sellaite (magnesium difluoride), +3% shear strain between [001] and [110] by PBEsol (remark: without LO-TO splitting) => highest zone-center phonon frequency 507 cm-1; vs observed: unstrained MgF2 (P42/mnm): highest zone-centre phonon = 515 cm⁻¹ (polarized Raman scattering at room temperature)
BaCO3 in R3m, +1% biaxial strain in the (0001) plane by PBEsol => energy relative to the unstrained cell 0.880 meV/atom, mean in-plane stress, positive in tension 0.974 GPa
ordered SrS$_{0.75}$Se$_{0.25}$ in Pm-3m by r2SCAN => lattice constant a 6.104 Å, density 3.838 g/cm³, mean distance to the nearest neighbour 3.052 Å
3R-WS2 in R3m by rev-vdW-DF2 => computed band gap 0.98 eV; vs observed: optical gap = 2.07 eV (3R)
HfO$_{8}$Si$_{3}$ in C2/m by PET-OMAD-S (machine-learned potential) => volume 8.9 Å³/atom
NTiW in C2/m by HSE06 => computed band gap 0.00 eV
Ir$_{2}$TaTi$_{5}$ in P-4m2 by PBEsol => density of states within about 0.2 eV of the Fermi level 1.212 states/eV per atom
AlBGa$_{4}$P$_{6}$ in P3m1 by PET-MAD-S 1.6 (machine-learned potential) => formation energy -0.42 eV/atom
GaHf$_{2}$Sb$_{3}$ in P-4m2, at 6 GPa by LDA => volume 20.2 Å³/atom
In3Ga2AsBi4 in Imm2 by r2SCAN (remark: metallic, and in good metals electrons carry most of the heat; the lattice part leaves out scattering by electrons, so may be too high) => lowest optical phonon at the zone centre (negative if imaginary) 22.67 cm⁻¹, mean lattice thermal conductivity at 300 K 3.855 W/(m K), mean lattice thermal conductivity at 300 K with a single isotope of each element 3.864 W/(m K)
LaPt$_{2}$SrZn$_{2}$ in P-3m1 by PBEsol+U (remark: doubtful) => density of states within about 0.2 eV of the Fermi level 0.569 states/eV per atom
AgPb$_{2}$S$_{4}$Y in P2/m by PBEsol => elastic Debye temperature 235.7 K
10H-zinc monosulfide, -1.6% biaxial strain in the (0001) plane by r2SCAN (remark: without LO-TO splitting) => highest zone-center phonon frequency 350 cm-1; vs observed: unstrained ZnS (F-43m): highest zone-centre phonon = 278 cm⁻¹ (at 16 K, by Raman scattering)
BaZn in Pm-3m by r²SCAN+D4 => density of states within about 0.2 eV of the Fermi level 0.761 states/eV per atom, mean Fermi velocity 6.291 10⁵ m/s
BrF$_{2}$K$_{3}$ in Immm, +1.5% uniaxial strain along [100] by r2SCAN => lattice constant a 4.375 Å, lattice constant b 5.223 Å, lattice constant c 13.33 Å, density 2.564 g/cm³, mean distance to the nearest neighbour 2.704 Å, shortest distance from Br to its first shell of neighbours 3.407 Å
CHfN$_{2}$Nb$_{2}$ in I4mm by PBEsol => elastic constant C33 542.8 GPa, elastic constant C44 121.8 GPa, Drude plasma energy (mean over directions) 7.309 eV, Drude plasma energy (in the basal plane) 8.832 eV, Drude plasma energy (along c) 2.061 eV, resistivity times mean free path, ρλ (mean over directions) 8.034 10⁻¹⁶ Ω m²